WC predicts that the (100) surface of CsAgCl2 (space group P4/nmm) (5.0 Å film) has a VBM depth below vacuum of 5.7 eV.
MACE-MPA-0 (machine-learned potential) gives a neutral O self-interstitial in CsRbHOCl (space group Cm, #8) (30-atom host supercell, chemical potentials taken from the elemental phases) (remark: doubtful) a ΔE$_{f}$ of 0.4 eV.
HISS gives a neutral vacancy on the Zn sublattice (4-fold site) in SrZn$_{3}$Ga (space group I4mm, #107) (simulation box of 25 atoms) an electronic density of states near the Fermi level (within about 0.4 eV) of 0.375 states/eV per atom.
DFT-LDA predicts that scheelite-type strontium molybdate has a bulk modulus of 85 GPa. As measured, SrMoO4 (I41/a) has a bulk modulus of 71 GPa (scheelite, powder, 300 K, high-pressure x-ray diffraction).
SG4 gives Ca$_{3}$PdAl$_{3}$Ge$_{2}$ (space group P$\bar{6}$2m, #189) a formation energy from the elements of -0.7 eV atom⁻¹.
hybrid DFT (HSE06) predicts that ScSeS (space group C2/m, #12) has an a-axis lattice constant of 14.12 Å, a b-axis lattice constant of 3.811 Å, a lattice constant c of 5.153 Å, a ρ$_{calc}$ of 3.785 g/cm^3, an average distance from each atom to its closest neighbor of 2.506 Å and a ∠(a, c) of the conventional cell of 99.12 degrees.
PBEsol+D3 gives Al$_{2}$BP$_{2}$As(100) surface (space group I$\bar{4}$m2, #119) (9.1 Å thick layer) (remark: doubtful: it includes the strain energy of another functional's geometry) a surface energy per unit area of 1.0 J/m2.
DFT (r2SCAN) predicts that Cl replacing S (next to 2 S) in NaTlS$_{3}$ (space group Cm, #8) (1-in-18 replacement) has an energy of substitution of -0.8 eV.
DFT (PBEsol) predicts that a neutral vacancy on the O sublattice in La$_{6}$Al$_{2}$O (space group Fm$\bar{3}$m, #225) (simulation box of 36 atoms) has an electronic density of states near the Fermi level (within about 0.4 eV) of 1.064 states/eV per atom.
r2SCAN+D3(BJ) gives a 2D sheet of MgSn$_{2}$O$_{3}$ (space group Pmm2, #25) (1-layer-thick film) a cleaving energy of 0.4 J/m2.
DFT (r2SCAN) gives N replacing As in ordered GaP$_{0.25}$As$_{0.5}$Sb$_{0.25}$ (space group P$\bar{4}$2m, #111) (1-in-8 replacement) an a-axis lattice constant of 5.660 Å, a lattice constant c of 5.650 Å, a mean dopant–neighbour distance over the 4 closest atoms of 2.058 Å and a volume change per atom of -3.872 %.
DFT (r2SCAN) gives CaFeSn$_{3}$ (space group I4mm, #107) (remark: doubtful: it includes the strain energy of another functional's geometry) a formation energy from the elements of -0.1 eV atom⁻¹.